First-principles data

Task: estimate the HSE06 result for TiV2N (space group P4/nmm) (remark: doubtful: it includes the strain energy of another functional's geometry).
Answer: formation energy from the elements -0.98 eV per atom

Task: estimate the r2SCAN result for the (010) surface plane of Ba₃Ga₂Ge₂ (space group Immm, #71) (10.0 Å film).
Answer: mean nearest-neighbour (NN) spacing 2.888 angstrom, height difference between the highest and lowest nuclei in the film 8.463 angstrom and smallest interatomic separation 2.523 angstrom

Q: What does HSE06 give for In(Al)⁰ (next to 4 As) in In₄Al₄P₃As₅ (space group Cm, #8) (32-atom cell)?
A: The average outward breathing displacement of the defect's nearest neighbours is 0.139 angstrom and the max. displacement of host atoms is 0.155 angstrom.

Q: What does HSE06 give for the (100) surface of NiNbGe2 (space group P4/nmm) (11.0 Å film)?
A: The mean density of states in a window of roughly ±0.2 eV centred on E_F is 0.278 states/eV per atom, the DOS spin polarization near E_F is -0.28 % and the highest spin magnetic moment among all atomic sites is 0.663 μ_B.

Task: estimate the r2SCAN result for HfZr2Pt3Al3 (space group Amm2).
Answer: volume 17.6 Å3/atom

Task: estimate the PBEsol result for the (100) surface of YPt3As (space group I4mm) (8.0 Å film).
Answer: surface formation energy 1.54 J/m^2

Q: What does PET-OMat-S (machine-learned potential) give for the (100) surface plane of YNi₄Sb₂ (space group P4₂/mnm, #136) (7.4 Å film)?
A: The surface formation energy is 1.19 J/m^2.

Task: estimate the GW (G₀W₀@r²SCAN) result for C(N) in BaZrN₂ (space group I4̄2d, #122) (6.25% C).
Answer: theoretical width of the largest electronic gap close to E_F 1.473 eV and theoretical E_gap (HOMO-LUMO) 0.663 eV
When undoped BaZrN2 (P4/nmm) is measured, the band gap is 1.97 eV (polycrystal, optical absorption edge).

Task: estimate the LDA result for a 2D sheet of Sb₂SeTe₂ (space group P1̄, #2) (2 layers).
Answer: ionization energy 5.16 eV

Task: estimate the OFR2 result for the (010) surface of Cd3SSe2 (space group Cc) (19.1 Å film).
Answer: electron affinity χ 4.52 eV

Q: What does PBEsol+DMFT give for Sc₂TiMnSi₂ (space group P4̄m2, #115)?
A: The maximum long-time d-shell magnetic moment in the paramagnetic phase is 0.928 μ_B, the highest instantaneous on-site magnetic moment of the d electrons is 2.206 μ_B and the quasiparticle mass enhancement factor m*/m_b is 1.422.

Task: estimate the optB86b-vdW result for Co₂Ni₃ (space group C2/m, #12).
Answer: magnetic moment per atom 1.03 μB per atom